DFT results

ordered Mg0.5Cd0.5PtO3 in R3 | r2SCANh | theoretical band gap Eg: 2.05 eV
GaPO4 in I-4 | BLYP | theoretical band gap Eg: 4.34 eV; vs measured: GaPO4 (P3121): band gap 7.1 eV
lutetium cobalt iridium germanide (LuCoIrGe2) in I-4m2 | PBEsol+DMFT | maximum PM-phase persistent d-shell moment: 0.131 μ_B | largest unscreened (instantaneous) d-shell local moment: 1.398 μ_B | quasiparticle mass enhancement: 1.161
yttrium scandium indium nitride (YScInN3) in Imm2, ε_biax = -0.5% in the (001) plane | DFT (PBEsol) | theoretical band gap Eg: 1.10 eV
calcium copper telluride (CaCu2Te2) in P-3m1 | SevenNet-l3i5 (machine-learned potential) | volume: 24.3 A^3/atom
HgLaPO in P4/nmm | r2SCAN meta-GGA | density: 8.028 g/cm^3 | nearest-neighbor distance averaged over all atoms: 2.565 Å | lattice parameter a: 4.203 Å | c: 9.050 Å | ⟨dNN⟩ (P site, 4-fold coordination): 2.724 Å
tin nickel nitride (Sn3NiN) in Cmcm | HSE06 hybrid DFT | lowest zone-center optical phonon frequency (negative if imaginary): -199.6 cm^-1
La-Ni compound LaNi in R-3m | MS-PBEl | volume: 26.1 A^3/atom
SrCa3S4 in P4/mmm | SCAN | enthalpy of formation: -2.45 eV/atom
ordered AlP0.6Sb0.4 in R3m, ε_biax = -4.5% in the (10-10) plane | r2SCAN meta-GGA (remark: without LO-TO splitting) | highest optical phonon frequency at Γ: 473 cm^-1
Au-Cu compound AuCu3 in P63/mmc | r2SCAN meta-GGA | volume: 13.0 A^3/atom; vs measured: AuCu3 (Pm-3m): volume 13.08 Å³/atom (diffraction)
Ba2OTe in P4/nmm | HSE06 hybrid DFT | theoretical band gap Eg: 2.66 eV; vs measured: optical gap 3.0 eV (approximate value)
Mo-Ru compound MoRu5 in P-62m | DFT (PBEsol) | lowest zone-center optical phonon frequency (negative if imaginary): 170.8 cm^-1
beryllium copper tin telluride (BeCu2SnTe4) in I-4, uniaxially strained by -1.6% along [100] | DFT (PBEsol) | E_strained − E_unstrained: 0.964 meV/atom | tension-positive uniaxial stress: -0.718 GPa
BaPtZn in P-6m2 | MGGAC | electronic density of states near the Fermi level (within about 0.2 eV): 0.366 states/eV per atom | mean Fermi speed: 5.674 10⁵ m/s
NiAuIn in Imma | HSE06 hybrid DFT | enthalpy of formation: -0.15 eV/atom
S in P3221, shear strain of +1.2% between the [1-100] and [11-20] directions | PET-OMat-S+D3(BJ) (machine-learned potential) (remark: without LO-TO splitting) | highest optical phonon frequency at Γ: 494 cm^-1; vs measured: unstrained S (orthorhombic (rhombic), Fddd): highest zone-centre phonon 477 cm⁻¹ (100 K, Raman-active Ag internal mode, Raman scattering)
hafnium tantalum niobium carbide (HfTaNbC3) in Imm2 | DFT (PBEsol) | volume: 11.3 A^3/atom
ordered Zr1.5Ti0.5PSe2 in Pm | rVV10 | enthalpy of formation: -1.26 eV/atom
rubidium gold iodide (Rb4AuI3) in Cmmm | r2SCAN+D4 (remark: without LO-TO splitting) | highest optical phonon frequency at Γ: 92 cm^-1
AlScPAs in P3m1 | MACE-MPA-0 (machine-learned potential) | lowest zone-center optical phonon frequency (negative if imaginary): 35.32 cm^-1
titanium molybdenum silicide (TiMo2Si6) in C222 | r2SCAN meta-GGA | enthalpy of formation: -0.47 eV/atom
BaCaF2Br2 in P4mm, on the lattice of BaSrF2Br2 | DD-r2SCANH | theoretical Eg^dir: 7.244 eV
Mn3MgSe2Te2 in P3m1, pressure: 8 GPa | HSE06 hybrid DFT | electronic density of states near the Fermi level (within about 0.2 eV): 0.269 states/eV per atom | spin polarisation in the vicinity of the Fermi level: 53.78 % | largest single-site spin moment (m_max): 4.245 μ_B